When Se8SnTa2Zr [P2/m] is calculated with SCAN, the calculated band gap Eg is 0.00 eV. We ran SOGGA on AsPdSr [P-6m2] and found that its B0 is 74 GPa. We ran rVV10 on AgF2 (silver difluoride) [Cmce] (remark: doubtful: a missing or small moment may come from starting with too little spin, or none) and found that its D(E) averaged from about 0.2 eV below to about 0.2 eV above EF is 0.640 states/eV per atom. We ran rev-vdW-DF2 on HBr (hydrogen bromide) [Fm-3m] (under 1.5 GPa pressure) and found that its calculated band gap Eg is 0.00 eV. We ran PBEsol on CaGaMg5Sn [C2/c] and found that its elastic-constant Debye temperature TD is 317.0 K. When As6MoTaW4 [P3m1] is calculated with PBEsol, the volume per atom is 17.1 Å³/atom. We ran LDA on MoTe8Ti2Zr [P2/m] and found that its D(E) averaged from about 0.4 eV below to about 0.4 eV above EF is 0.645 states/eV per atom and its maximum local spin moment is 0.000 Bohr magnetons. We ran HSE06 on AgAl3Bi2Se2 [P-4m2] and found that its conduction-band effective mass is 0.05 m0. When Cr3Al4 [I4/mmm] is calculated with r²SCAN, the a-axis length is 2.992 angstrom, the c lattice constant is 20.80 angstrom, the mass density is 4.707 g cm⁻³ and the mean distance to the closest neighbouring atom is 2.529 angstrom. When MgPt2Sc3 [P4/mmm] is calculated with LDA, the D(E) averaged from about 0.2 eV below to about 0.2 eV above EF is 0.753 states/eV per atom. We ran MEAM (force field) on MoPd7 [I4/mmm] and found that its B0 is 208 GPa. When Mg3MnO4 [Pmmm] is calculated with LDA, the orbital moment m_orb of the most strongly magnetic element is 0.002 Bohr magnetons, the Poisson's ratio from the Hill-averaged bulk and shear moduli is 0.242, the longitudinal acoustic velocity (polycrystalline average) is 8.629 km/s, the shear sound speed (polycrystalline) is 5.035 km/s and the elastic-constant Debye temperature TD is 790.5 K. We ran TM on CuP2Zr6 [P-62m] and found that its enthalpy of formation is -0.79 eV/atom. We ran HSE12 on In2Te3 (diindium tritelluride) [Cmc21] and found that its calculated band gap Eg is 1.00 eV. Measurements on In2Te3 (F-43m) find a band gap of 1.2 eV. We ran vdW-DF2 on MgRh2S4 [Fd-3m] and found that its hole effective mass (harmonic mean over directions) is 2.164 m0, its VRH shear modulus G is 34.52 GPa, its isotropic Young's modulus in the Voigt–Reuss–Hill (VRH) scheme is 91.05 GPa, its elastic tensor component C11 is 117.6 GPa and its elastic tensor component C12 is 66.87 GPa. When La8NP3S3 [R-3m] (+1% (10-10) biaxial strain) is calculated with PBEsol, the volume per atom is 26.7 Å³/atom. We ran evGW0@PBEsol on Hf2SnGeO8 [Cmmm] and found that its calculated band gap Eg is 3.94 eV. When AsI4O12Rb [C2] is calculated with MACE-MPA-0 (machine-learned potential), the enthalpy of formation is -0.82 eV/atom. When D03 Mn3Ga [Fm-3m] is calculated with r²SCAN (remark: not the ground state), the D(E) averaged from about 0.2 eV below to about 0.2 eV above EF is 0.569 states/eV per atom, the mean Fermi speed is 3.535 10⁵ m/s, the spin polarization near the Fermi level is 26.41 %, the VRH shear modulus G is 52.76 GPa, the isotropic Young's modulus in the Voigt–Reuss–Hill (VRH) scheme is 137.3 GPa and the maximum local spin moment is 3.427 Bohr magnetons. Measurements on Mn3Ga (I4/mmm) find an ordered moment of 3 μB (powder, for Mn, neutron diffraction). We ran MACE-MPA-0 (machine-learned potential) on KLaSSe [R3m] and found that its volume per atom is 31.2 Å³/atom. When MgHg3Se4 [Pc] (+2% uniaxial strain along [001], other dimensions held) is calculated with HSE06, the calculated Eg (direct) is 0.544 eV. We ran HSE06 on YScC3N6 [Cm] and found that its calculated Eg (direct) is 3.484 eV and its median photon energy hν for optical transitions is 7.835 eV. We ran PBEsol+SOC on CoGe2NiPt2 [P-4m2] (lattice fixed to that of Pt2NiPdGe2) and found that its D(E) averaged from about 0.2 eV below to about 0.2 eV above EF is 0.512 states/eV per atom. When Co2NbNi [P4/mmm] is calculated with LDA, the net magnetic moment μ is 0.13 μB per atom.